DFT results

[rigid-ion Morse (force field)] MgGeO3 in R32, -2.4% biaxial strain in the (0001) plane: volume per atom = 9.5 Å³ per atom; vs experimental value: unstrained MgGeO3 (C2/c): volume 10.88 Å³/atom (293 K, diffraction)
[RPBE] hexagonal-diamond Ge in P63/mmc, hexagonal, +1% [11-20] uniaxial strain: calculated energy gap = 0.00 eV